Task: estimate the r2SCAN result for AgRuF₆ (No. 163).
Answer: lattice parameter a 5.177 Å, c-axis lattice parameter 10.13 Å, theoretical density 4.563 g/cm³ and mean nearest-neighbour distance 1.940 Å

Q: What does HSE06 give for Cd₇STe₆ (No. 160) ((0001) biaxial strain, ε = +0.5%)?
A: The lattice parameter a is 4.596 Å, the c-axis lattice parameter is 78.17 Å, the theoretical density is 5.521 g/cm³, the mean nearest-neighbour distance is 2.781 Å, the shortest bond length from S to its first coordination sphere is 2.553 Å and the longest S–X distance (X = first-shell neighbor) is 2.722 Å.

Task: estimate the HSE06 result for Ga8P7Sb (I-42m) (+0.8% biaxial strain in the (001) plane).
Answer: lattice parameter a 5.585 Å, c-axis lattice parameter 22.00 Å, theoretical density 4.338 g/cm³, mean nearest-neighbour distance 2.390 Å, shortest bond length from Sb to its first coordination sphere 2.570 Å and longest Sb–X distance (X = first-shell neighbor) 2.570 Å

Task: estimate the r2SCAN result for Sn₂Nb (No. 70).
Answer: lattice parameter a 5.702 Å, length of lattice vector b 9.869 Å, c-axis lattice parameter 19.21 Å, theoretical density 8.119 g/cm³, mean nearest-neighbour distance 2.890 Å and shortest interatomic distance involving Sn 2.870 Å
Experimentally, it has a = 5.648, b = 9.86, c = 19.127 Å (diffraction, on the paper's own axes) and a density of 8.08 g/cm³.

Q: What does PBEsol give for Ni₂NpGe₂ (No. 123) (+1.5% uniaxial strain parallel to [001]) (remark: doubtful)?
A: The lattice parameter a is 3.932 Å, the c-axis lattice parameter is 9.955 Å and the shortest bond length from Ni to its first coordination sphere is 2.327 Å.

Q: What does r2SCAN give for Rh2RuAl4 (R3m) (+2% biaxial strain in the (0001) plane)?
A: The lattice parameter a is 2.873 Å, the c-axis lattice parameter is 43.62 Å, the theoretical density is 6.627 g/cm³, the mean nearest-neighbour distance is 2.547 Å, the shortest bond length from Al to its first coordination sphere is 2.539 Å and the longest Al–X distance (X = first-shell neighbor) is 2.875 Å.

Q: What does r2SCAN give for ilmenite TiCdO₃ (No. 148) (P = 4 GPa)?
A: The lattice parameter a is 5.232 Å, the c-axis lattice parameter is 14.74 Å, the theoretical density is 5.938 g/cm³, the mean nearest-neighbour distance is 1.948 Å, the shortest bond length from Cd to its first coordination sphere is 2.210 Å and the longest Cd–X distance (X = first-shell neighbor) is 2.399 Å.
Experiment gives TiCdO3 (ilmenite, R-3) at ambient pressure a = 5.234, c = 14.822 Å (powder) and a density of 5.8 g/cm³.

Q: What does rev-vdW-DF2 give for AgC₄N₃ (No. 46) (P = 4 GPa)?
A: The lattice parameter a is 7.856 Å, the length of lattice vector b is 8.468 Å, the c-axis lattice parameter is 6.396 Å, the theoretical density is 3.090 g/cm³, the mean nearest-neighbour distance is 1.309 Å and the shortest bond length from N to its first coordination sphere is 1.166 Å.
Measurements on AgC4N3 (Ima2) find a = 8.064, b = 9.777, c = 6.279 Å (single crystal, 100 K, single-crystal X-ray diffraction, on the paper's own axes).

Task: estimate the r2SCAN result for Sn₄CuPd₂Ni (No. 12).
Answer: lattice parameter a 12.77 Å, length of lattice vector b 4.029 Å, c-axis lattice parameter 7.036 Å, theoretical density 8.885 g/cm³, mean nearest-neighbour distance 2.606 Å and β (conventional cell) 123.2 degrees

Q: What does r2SCAN give for Sn₃SiC (No. 46) (P = 2 GPa)?
A: The lattice parameter a is 2.926 Å, the length of lattice vector b is 5.652 Å, the c-axis lattice parameter is 24.30 Å, the theoretical density is 6.549 g/cm³, the mean nearest-neighbour distance is 2.317 Å and the shortest bond length from C to its first coordination sphere is 1.667 Å.

Q: What does PBEsol give for Cr₂CoSe₄ (No. 12) ((001) biaxial strain, ε = +3%)?
A: The lattice parameter a is 12.70 Å, the length of lattice vector b is 3.705 Å, the c-axis lattice parameter is 6.119 Å, the theoretical density is 6.374 g/cm³, the mean nearest-neighbour distance is 2.452 Å and the shortest bond length from Se to its first coordination sphere is 2.391 Å.

Task: estimate the r²SCAN+D3(BJ) result for IrSeBr (Pmmn).
Answer: lattice parameter a 3.703 Å, length of lattice vector b 4.873 Å, c-axis lattice parameter 7.733 Å, theoretical density 8.356 g/cm³, mean nearest-neighbour distance 2.480 Å and shortest bond length from Se to its first coordination sphere 2.446 Å

Q: What does r2SCAN give for Ga2AlSb3 (Cm)?
A: The lattice parameter a is 18.92 Å, the length of lattice vector b is 4.355 Å, the c-axis lattice parameter is 8.709 Å, the theoretical density is 5.057 g/cm³, the mean nearest-neighbour distance is 2.660 Å and the β (conventional cell) is 103.3 degrees.

Q: What does HSE06+D3 give for C₂₂H₁₀Cl₄N₂ (No. 2) (P = 6 GPa)?
A: The lattice parameter a is 6.555 Å, the length of lattice vector b is 8.149 Å, the c-axis lattice parameter is 8.258 Å, the theoretical density is 1.983 g/cm³, the mean nearest-neighbour distance is 1.231 Å and the shortest bond length from C to its first coordination sphere is 1.077 Å.

Task: estimate the HSE06 result for layered NbLiO₂ (+3% uniaxial strain parallel to [11̄00]).
Answer: lattice parameter a 2.949 Å, c-axis lattice parameter 10.39 Å, theoretical density 5.706 g/cm³, mean nearest-neighbour distance 2.103 Å, shortest bond length from Nb to its first coordination sphere 2.119 Å and longest Nb–X distance (X = first-shell neighbor) 2.155 Å
When unstrained NbLiO2 (P63/mmc) is measured, a = 2.921, c = 10.459 Å (diffraction).

Q: What does PBEsol give for ordered Sc₀.₅Al₀.₂₅Ga₀.₂₅N (No. 6) (P = 20 GPa)?
A: The lattice parameter a is 6.052 Å, the length of lattice vector b is 3.321 Å, the c-axis lattice parameter is 8.572 Å, the theoretical density is 4.677 g/cm³, the mean nearest-neighbour distance is 1.910 Å and the shortest bond length from N to its first coordination sphere is 1.852 Å.